First-principles data

According to PET-OMat-S (machine-learned potential), a Ga-on-Ge substitution (Ga_Ge) (site 2 of 3) in Ge3Si3N8 (Pm) (1 in 6) has a substitution energy of 0.76 eV.
According to PBEsol, the Ni2Cu3(110) surface (I4/mmm) (7.0 Å film) has a surface energy of 2.17 J/m2.
At the PBE level, a neutral Ge vacancy (site 1 of 6) in SiGe (P1) (24-atom cell, Si-rich) (remark: doubtful: the cell, or its vacuum, may be too small for this result) shows a formation energy of 2.73 eV.
According to PBE, Fe3Ni4 (C2/m) has a shortest distance between two atoms of 2.482 Å.
At the PBE+D3(BJ) level, an atomically thin sheet of AgP2VSe6 (C2) (2 layers) shows a net magnetic moment of 0.20 μB/atom.
According to PBEsol, CaZn2AsSb (P3m1) (remark: without LO-TO splitting) has a highest zone-center phonon frequency of 202 cm-1.
According to r2SCAN, the ScTlS2(11-20) surface (P63/mmc) (7.6 Å film) has an ionization energy of 4.93 eV.
Measurements on LiNbO3 (R3c) find an electron affinity of 1.5 eV. At the PBE level, the ilmenite-type lithium niobate(11-20) surface (7.8 Å film) shows an electron affinity of 3.19 eV.
According to PET-MAD-S 1.6 (machine-learned potential), the TiMoN2(10-10) surface (P-3m1) (4.9 Å film) has a surface energy of 1.95 J/m2.
When Mo0.5W0.5Se2 (monolayer, P63/mmc) is measured, the optical gap is 1.65 eV (monolayer, 12 K, photoluminescence). According to HSE06@PBE, an atomically thin sheet of WMoSe4 (Pmma) (1 layer) has a computed band gap of 2.05 eV.
At the PBE level, the Si3C2Ge(110) surface (C2221) (13.7 Å film) shows an electron affinity of 4.09 eV.
According to PBEsol, the InGaSbAs(11-20) surface (P3m1) (6.6 Å film) has an ionization energy of 5.07 eV.
At the HSEsol level, InGaAlP3 (P3m1) shows a computed widest gap near the Fermi level of 1.936 eV and a computed gap between filled and empty levels of 1.936 eV.
According to LDA, Cd2ZnCl6 (C2/m) has a mean electron effective mass of 0.78 m_e.
At the rev-vdW-DF2 level, the HfTiN2(100) surface (P4/nmm) (6.3 Å film) shows a density of states within about 0.2 eV of the Fermi level of 0.549 states/eV per atom.
At the SevenNet-l3i5 (machine-learned potential) level, a neutral Te vacancy (site 3 of 4) in a sheet of BiSbSeTe2 (20-atom cell, from the pure elements) shows a formation energy of 1.10 eV.